Calculated properties

We ran r²SCAN+D3(BJ)-ATM on zirconium(IV) silicate (Cmmm) and found that its incompressibility is 261 GPa. When ZrSiO4 (zircon, I41/amd) is measured, the bulk modulus is 227 GPa (single crystal, 298 K, assumed K' of 6.5; data considered anomalous, high-pressure X-ray diffraction).
When tetragonal bismuth(III) oxyiodide is calculated with DFT (LDA), the incompressibility is 38 GPa.
When manganese gallium nitride (Pm-3m) is calculated with PET-OMat-S (machine-learned potential), the incompressibility is 152 GPa.
We ran optB88-vdW on Sn4Se3S (Pm-3m) and found that its incompressibility is 52 GPa.
We ran r²SCAN+rVV10 on CsCl-type CoTi and found that its incompressibility is 165 GPa. In the lab, CoTi (Pm-3m) shows a bulk modulus of 154 GPa.
We ran DFT-PBEsol on ZrVC2 (P4/mmm) and found that its incompressibility is 258 GPa.
When Li2PbSrH6 (P4/mmm) is calculated with PET-OMat-S (machine-learned potential), the incompressibility is 46 GPa.
We ran DFT-PBEsol on Ti3Mo3C2O4 (P-3m1) and found that its incompressibility is 270 GPa.
When Pb2SnSe3 (P-3m1) (on the lattice of Pb2SnS3) is calculated with DFT-PBEsol, the incompressibility is 83 GPa.
We ran DFT-PBE on yttrium orthotantalate (Cmmm) and found that its incompressibility is 172 GPa.
We ran DFT-PBEsol on AgCuPdAl (F-43m) and found that its incompressibility is 154 GPa.
We ran SevenNet-0 (machine-learned potential) on TaSiC2 (P3m1) and found that its incompressibility is 202 GPa.
We ran DFT-PBEsol on AlGaSe3 (R32) and found that its incompressibility is 76 GPa.
When Zn8S4Te3Se (P3m1) is calculated with PET-OMat-S (machine-learned potential), the incompressibility is 54 GPa.
We ran DFT-PBEsol on InGaAl2O6 (R3) and found that its incompressibility is 208 GPa.
When V2WMoSi8 (Cmm2) is calculated with PET-OMAD-S (machine-learned potential), the incompressibility is 192 GPa.